DFT results

RPBE gives Al4P3As in R3m a hole mass (harmonic mean over directions) of 0.350 m_e.
DFT-PBE predicts that orthorhombic Mn₂NiAgAl₄ in Pmmm has a net moment of 0.50 μB per atom.
DFT-PBEsol gives rhombohedral Ga₄P₂AsSb in R3m a lowest optical phonon at the zone centre (negative if imaginary) of 39.08 cm⁻¹.
DFT-PBE predicts that monoclinic Ti₃PtSi₄ in P2₁/m (-1.2% uniaxial deformation along [100]) has a longest distance from Ti to its first shell of neighbours of 2.864 Å and a mean transverse strain of 0.436 %.
vdW-DF gives hexagonal GeSb₄Te₇ a volume of 35.2 Å³ per atom.
DFT-PBEsol predicts that rutile-type ZrO2 in P42/mnm (-1% biaxial strain in the (001) plane) (remark: without LO-TO splitting) has a top optical phonon of 786 cm⁻¹. As measured, unstrained ZrO2 (monoclinic, P21/c) has a highest zone-centre phonon of 753 cm⁻¹ (powder, Raman spectroscopy).
PBE+rVV10L gives tetragonal Ba₂TiTaO₆ in P4/mmm (-1% biaxial strain parallel to (001)) a density of states within about 0.2 eV of the Fermi level of 0.232 states/eV per atom, an energy relative to the unstrained cell of 3.341 meV/atom and a mean in-plane stress, positive in tension of -3.837 GPa.
DFT-PBEsol predicts that orthorhombic Mn₆GaAl in Cmmm (+0.8% biaxial strain parallel to (001)) has a net moment of 0.39 μB per atom.
DFT-PBEsol gives orthorhombic SiO₂ in Fddd (+1% biaxial strain parallel to (001), zero out-of-plane strain) (remark: without LO-TO splitting) a top optical phonon of 1211 cm⁻¹. Experiment gives unstrained SiO2 (P42/mnm) a highest zone-centre phonon of 966.2 cm⁻¹ (Raman).
LAK predicts that cubic AlGa₃N₄ in P4̄3m has a volume of 11.4 Å³ per atom.
DFT-PBEsol gives AgGaOSe in Pm (remark: doubtful: the result may have an error that comes from the set-up or the analysis) a mean distance from the O site to its first shell of neighbours of 2.283 Å.
DFT-PBE predicts that TaNbRu2 in P4/mmm (-3.6% biaxial strain in the (001) plane, other dimensions held) has a lowest optical phonon at the zone centre (negative if imaginary) of 113.1 cm⁻¹.